Calculated properties

CsLuSn2O6 (Amm2), at 1.5 GPa by r²SCAN -> hole mass (harmonic mean over directions) 1.878 m_e
Ta2SbVO10 (Pm), at 20 GPa by LDA -> longest distance from O to its first shell of neighbours 2.127 Å, change in volume -8.260 %
monoclinic GeN2OSi (Cm), -3.6% biaxial strain in the (001) plane by PBE0 -> calculated smallest direct gap 6.995 eV
forsterite (Mg2O4Si), +0.8% uniaxial strain along [100] by GGA-PBEsol -> hole mass (harmonic mean over directions) 2.150 m_e, energy relative to the unstrained cell 0.262 meV/atom, uniaxial stress, positive in tension 1.303 GPa
rock salt SbY (Fm-3m) by MACE-MPA-0 (machine-learned potential) -> bulk modulus 58 GPa; vs observed: bulk modulus 66 GPa (NaCl type)
rhombohedral ordered Hf0.6Ti0.4N (R-3m) by GGA-PBEsol -> density of states within about 0.2 eV of the Fermi level 0.332 states/eV per atom
Re3B (Cmcm) by GGA-PBEsol -> density of states within about 0.2 eV of the Fermi level 0.547 states/eV per atom
tetragonal Cu2HgTe4Ti (I-42m) by PET-MAD-S 1.6 (machine-learned potential) -> formation energy -0.32 eV per atom
trigonal CoRh (P3m1) by GGA-PBEsol -> formation energy 0.08 eV per atom
Pt3S2Se4 (P3m1), +1.5% biaxial strain in the (0001) plane, other dimensions held by PBE+D3(BJ) (remark: doubtful) -> density of states within about 0.2 eV of the Fermi level 0.189 states/eV per atom
S2Sn, two-dimensional structure, +3% biaxial strain in its plane by GGA-PBEsol (remark: without LO-TO splitting) -> highest zone-center phonon 336 cm⁻¹
tetragonal CoNiRu2Si8 (P4mm), at 6 GPa by GGA-PBE -> lattice constant a 3.738 Å, lattice constant c 11.68 Å, density 5.538 g/cm³, mean distance to the nearest neighbour 2.344 Å, shortest distance from Si to its first shell of neighbours 2.277 Å, longest distance from Si to its first shell of neighbours 2.736 Å
rhombohedral C5Ti4W (R-3m), +2.4% uniaxial strain along [0001] by PET-OMat-S (machine-learned potential) -> volume 10.4 Å³ per atom
B2 AuLi, +3% biaxial strain in the (111) plane by TPSS -> density of states within about 0.2 eV of the Fermi level 0.227 states/eV per atom, mean Fermi velocity 11.37 10⁵ m/s
ZnMn2Te4 (Fd-3m), +0.8% biaxial strain in the (110) plane by GGA-PBE -> magnetic moment 1.12 μB per atom
cubic SbSn (F-43m) by GGA-PBE -> formation energy 0.18 eV per atom
6H-CSi (P6_3mc), -2.4% biaxial strain in the (11-20) plane by GFN1-xTB (tight binding) -> calculated smallest direct gap 2.985 eV; vs observed: unstrained CSi (3C, F-43m): smallest direct gap 6.0 eV (298 K)
VS2, sheet, +3% uniaxial strain in its plane, at right angles to a shortest lattice vector by revPBE -> density of states within about 0.2 eV of the Fermi level 0.867 states/eV per atom, uniaxial stress, positive in tension 2.330 N/m
hexagonal close-packed Zr by r²SCAN (remark: without LO-TO splitting) -> highest zone-center phonon 145 cm⁻¹
rhombohedral Bi (R-3m), -0.5% biaxial strain in the (0001) plane by vdW-DF -> calculated band gap 0.00 eV; vs observed: unstrained Bi (R-3m): smallest direct gap 0.01 eV (0 K, L-point gap of a semimetal, indirect band overlap)
rhombohedral KLaO2 (R-3m), +1.2% biaxial strain in the (10-10) plane by LDA -> volume 17.9 Å³ per atom; vs observed: unstrained KLaO2 (R-3m): volume 18.49 Å³/atom (diffraction)
tetragonal Al2LaO6Y (I-42m), +2.4% uniaxial strain along [110] by r²SCAN -> calculated band gap 4.19 eV
orthorhombic Al3B5N8 (Pmm2) by GGA-PBEsol (remark: doubtful: it includes the strain energy of another functional's geometry) -> formation energy -0.87 eV per atom
Ca2ZrTiO6 (P4/mmm) by GGA-PBE -> calculated band gap 1.69 eV